Simulation summary

Within GGA-PBE, a (110)-oriented surface of rock-salt TaC (6.3-Å-thick slab) is found to have a work function of 4.17 eV. Measurements on TaC (Fm-3m) find a work function of 3.8 eV.
A (0001)-oriented surface of corundum-type Rh2O3 (4.6-Å-thick slab) was studied in LDA, where its work function equals 5.21 eV.
A (11-20)-oriented surface of BaNa9 [P-6m2] (3.9-Å-thick slab) was studied in WC, where its work function equals 1.98 eV.
A (100)-oriented surface of D022 TiAl3 (5.7-Å-thick slab) was studied in GGA-PBE, where its work function equals 4.37 eV.
Within PW91, a (10-11)-oriented surface of AgAl [R-3m] (7.7-Å-thick slab) is found to have a work function of 3.91 eV.
An Al substitutional on Sn (Al_Sn) (site 1 of 2) in a sheet of CdSn3O4 (16.7% Al doping) was studied in PBE+D3(BJ) (remark: doubtful), where its work function equals 4.19 eV.
Within GGA-PBE, the (100) surface of HfZrNbN3 [P21/m] (5.6 Å film) is found to have a work function of 4.40 eV.
A (010) film of TaW (about 9 Å thick ({110} on the underlying cubic axes), with Ti for the outermost Ta) was studied in GGA-PBE, where its work function equals 4.57 eV.
Within LDA, a two-dimensional structure of NbWSe4 [Pmn21] (1-layer slab) is found to have a work function of 5.87 eV.
A (100)-oriented surface of ordered W0.5Mo0.5GeSi [C2/m] (16.2-Å-thick slab) was studied in GGA-PBE, where its work function equals 4.47 eV.
Within GGA-PBE, a (11-20)-oriented surface of ordered Ta0.25Nb0.75N [P-6m2] (4.5-Å-thick slab) is found to have a work function of 4.02 eV.
A (110)-oriented surface of Li2AuSn [F-43m] (6.8-Å-thick slab) was studied in GGA-PBEsol, where its work function equals 4.03 eV.
Within r2SCAN+rVV10, a (001)-oriented surface of Ta2CrSi6 [C222] (12.9-Å-thick slab) (remark: doubtful) is found to have a work function of 3.85 eV.
Within r2SCAN+SOC, the (010) surface of VW3 [Cmmm] (6.7 Å film) is found to have a work function of 4.95 eV.
Within GGA-PBEsol, a (001)-oriented surface of Ta2NbSi6 [C222] (6.6-Å-thick slab) is found to have a work function of 4.25 eV.
A neutral N vacancy in a sheet of HfNBr (24-atom cell) was studied in PW91 (remark: doubtful), where its work function equals 3.64 eV.
A (110)-oriented surface of MnCoB4 [Pmm2] (4.7-Å-thick slab) was studied in LDA, where its work function equals 5.29 eV.
The (100) surface of TaNbCN [Imm2] (6.0 Å film) was studied in GGA-PBE, where its work function equals 4.17 eV.
Within GGA-PBEsol, a (010)-oriented surface of ordered Sn0.5Ge0.25Si0.25 [Cm] (8.3-Å-thick slab) is found to have a work function of 4.40 eV.
Within LDA, a two-dimensional structure of ordered Hf0.75Ti0.25Se2 [C2/m] (N = 2 layers) is found to have a work function of 5.55 eV.
The (11-20) surface of BaAlSi [P-6m2] (10.7 Å film) was studied in GGA-PBEsol, where its work function equals 3.27 eV.
A (11-20)-oriented surface of Al2CS [R3m] (5.2-Å-thick slab) was studied in GGA-PBEsol, where its work function equals 4.46 eV.
Within GGA-PBEsol, a (100)-oriented surface of La3Sc [Imm2] (7.2-Å-thick slab) is found to have a work function of 2.85 eV.
Within GGA-PBE, a two-dimensional structure of TaSe2 [P63/mmc] (N = 5 layers) is found to have a work function of 5.47 eV. Experiment gives TaSe2 (P63/mmc) a work function of 5.5 eV (film, 4 layers, in-situ ultraviolet photoemission).
A (100)-oriented surface of TiMoCo2Si2 [Pmn21] (5.4-Å-thick slab) was studied in r²SCAN, where its work function equals 4.63 eV.
A (110)-oriented surface of Nb2TaCN2 [I4mm] (8.8-Å-thick slab) was studied in GGA-PBEsol, where its work function equals 3.43 eV.
Within optB88-vdW, a thin film exposing the (10-10) face of PtTe2 (roughly 14 Å in thickness, outermost Te sites occupied by Se) is found to have a work function of 5.44 eV.
Within GGA-PBEsol, a (110)-oriented surface of MoC [F-43m] (14.8-Å-thick slab) is found to have a work function of 4.99 eV. Measurements on MoC (phase not stated) find a work function of 3.8 eV.
Within GGA-PBE, a (100)-oriented surface of W2CoPtP2 [Pmn21] (5.9-Å-thick slab) is found to have a work function of 4.94 eV.
A (100)-oriented surface of AgCuNiSn [Pmn21] (4.5-Å-thick slab) was studied in GGA-PBE, where its work function equals 4.27 eV.
Within LDA, a (010)-oriented surface of ordered Hf0.5Zr0.5In [P21/m] (8.2-Å-thick slab) is found to have a work function of 4.33 eV.
The (010) surface of HfTiSi2 [P21/m] (7.4 Å film) was studied in GGA-PBEsol, where its work function equals 3.83 eV.